Calculated properties

* L10 NiPt(110) surface (space group P4/mmm), slab thickness = 11.5 Å: PBE surface energy per unit area 2.01 J/m²
* orthorhombic tantalum(V) oxide(010) surface (space group Pmmn), slab thickness = 13.1 Å: r2SCAN electron affinity (EA) 4.51 eV [measured: Ta2O5 (phase not stated): electron affinity 3.2 eV]
* orthorhombic ZrTiSi2(100) surface (space group Pmn21), slab thickness = 7.4 Å: PBEsol average nearest-neighbour interatomic distance 2.487 Å, film thickness t from the outermost nuclear positions 5.701 Å, minimum atomic pair distance r_min 2.372 Å
* rhombohedral NaCrSe2 (space group R-3m): PBE maximum local spin moment 3.388 Bohr magnetons [measured: ordered moment 2.36 μB (for Cr, powder neutron diffraction)]
* wurtzite gallium(III) arsenide(11-20) surface, slab thickness = 8.0 Å: PBEsol surface energy per unit area 0.60 J/m² [measured: GaAs (zinc-blende, F-43m): surface energy 0.86 J/m² ((110) face)]
* monoclinic BiSbSe2I2 (space group P21/m), 2D sheet, N = 2 layers: PBE+D4 electron affinity (EA) 4.29 eV
* monoclinic HfZrSeS5 (space group Pm), 2D sheet, N = 2 layers: LDA ionization potential (IP) 5.81 eV
* orthorhombic cesium aluminum bromide (space group Pnma): PBE length of lattice vector a 12.63 Å, b 7.696 Å, lattice constant c 10.31 Å [measured: a = 12.214, b = 7.53, c = 9.929 Å (293 K, diffraction, on the paper's own axes)]
* rhombohedral Li2NbBiO6 (space group R-3): r2SCAN lowest ω_opt(Γ) (< 0 if imaginary) 120.5 cm⁻¹
* trigonal Fe2VN3(11-20) surface (space group P3m1), slab thickness = 6.0 Å: PBEsol surface energy per unit area 1.73 J/m²
* wolframite-type MgWO4 (space group P2/c), (010) surface, 5.8 Å film: MACE-MPA-0 (machine-learned potential) surface energy per unit area 0.63 J/m²
* rhombohedral NaLiNb2O6 (space group R3): PBE calculated maximum gap around the Fermi energy 3.238 eV, calculated highest occupied to lowest unoccupied eigenvalue gap 3.238 eV
* monoclinic Ti3VO8 (space group Pm), neutral vacancy on the O sublattice (site 6 of 8), simulation box of 24 atoms: LDA+U total spin moment m_s of the cell 4 Bohr magnetons, maximum local spin moment 1.069 Bohr magnetons
* ruthenium metal(0001) surface, slab thickness = 6.4 Å: r2SCAN (remark: doubtful: it includes the strain energy of another functional's geometry) surface energy per unit area 2.68 J/m²
* trigonal HfTaAlC (space group P-3m1): r2SCAN density of electronic states g(E) within roughly 0.4 eV on either side of the Fermi level 0.308 states/eV per atom
* monoclinic CdGeI4 (space group Pm), 2D sheet, 1-layer slab: PBE+D3(BJ) average nearest-neighbour interatomic distance 3.006 Å, thickness between the outermost atoms 3.526 Å, length of lattice vector a 4.236 Å, b 7.308 Å